Computed values

compound; space group; case; functional; cell volume per atom [Å³/atom]; experiment
NaLiNb2O6; R3; biaxial ε∥ = -1.5%, (11-20) plane; PET-OMat-S (machine-learned potential); 12.3; -
InS; Pnnm; +3.6% biaxial strain in the (100) plane; DFT-PBE; 26.0; unstrained InS (Pnnm): volume = 23.29 Å³/atom (diffraction)